Calculated properties

FeNiGa2 (P4/mmm), Al substituting for Ga, 1 in 16 by SevenNet-l3i5 (machine-learned potential) => energy of substitution -0.62 eV
m-LaNbO4, ruthenium-for-niobium substitution, doped with 12.5% ruthenium by hybrid DFT (HSE06) (remark: doubtful) => theoretical maximum gap around the Fermi energy 2.091 eV; vs expt.: undoped LaNbO4 (monoclinic fergusonite, C2/c): band gap 4.35 eV (powder, UV-vis diffuse reflectance)
(10-11) Hf2S surface (P63/mmc), 5.6 Å thick by DFT (r2SCAN) => theoretical band gap 0.00 eV
(001) CdSnGe2O6 surface (C2/c), 10.5 Å thick by DFT (LDA) => theoretical band gap 1.55 eV
CaRuFeSi2 (I-4m2), molybdenum-for-iron substitution, 1 of 5 replaced by DFT (r2SCAN) => lattice constant a 4.048 Å, cell length c 9.959 Å, mean distance between the dopant and its 4 nearest neighbours 2.487 Å, relative change in volume per atom 1.580 %
(010) YZr5N6 surface (C2/m), 14.6 Å thick by DFT (r2SCAN) => mean nearest-neighbor separation 2.237 Å, vertical distance between the film's topmost and bottommost nuclei 12.95 Å, smallest interatomic separation 2.138 Å
Pd2GeO6 (C2/m), 2D form, layer number N = 1 by DFT-PBEsol => ionisation energy 7.91 eV
InGa5S6 (P3m1), Sn substituting for In, 1 in 4 by DSH (remark: doubtful) => theoretical maximum gap around the Fermi energy 1.698 eV, total spin moment per cell 0.500 μB, highest spin moment of any atom 0.028 μB